Computed values

Calculations on SnGeO$_{4}$ (Cmmm) (under uniaxial strain of -1.5% in the [001] direction) with rigid-ion Morse (force field) yield a wavenumber of the lowest-lying optical phonon at the Brillouin zone centre (negative if imaginary) of 180.8 cm^-1.
With LAK, we obtain for GeNbCSn (P3m1) a DOS near E$_{F}$ (about ±0.2 eV) of 0.599 states/eV per atom.
Calculations on rock-salt ScSe (Fm-3m) with WC yield a DOS near E$_{F}$ (about ±0.2 eV) of 0.638 states/eV per atom and an average band velocity magnitude at E$_{F}$ of 6.293 10⁵ m/s.
Calculations on In$_{5}$Al$_{2}$N$_{7}$ (C2) (+0.8% (001) biaxial strain) with PET-OMat-S (machine-learned potential) yield a V/N of 14.4 Å^3/atom.
With HSE06@PBE, we obtain for Pb$_{2}$P$_{2}$S$_{7}$ (C2) (under uniaxial strain of -0.5% in the [001] direction) a theoretical bandgap of 2.40 eV.
In the lab, SnO2 (P42/mnm) at ambient pressure shows a band gap of 3.6 eV (300 K, optical). Calculations on rutile SnO2 (P42/mnm) (at 4 GPa) with WC yield a theoretical bandgap of 1.06 eV.
Calculations on Sc$_{2}$PbTiO$_{6}$ (Pmn2$_{1}$) with DFT-PBE yield a V/N of 12.3 Å^3/atom.
Calculations on NbP (I4$_{1}$md) (+0.5% (001) biaxial strain) with DFT-PBEsol yield an E(ε) − E(0) of 0.684 meV atom⁻¹ and a half-trace of the in-plane stress tensor (compression negative) of 1.769 GPa.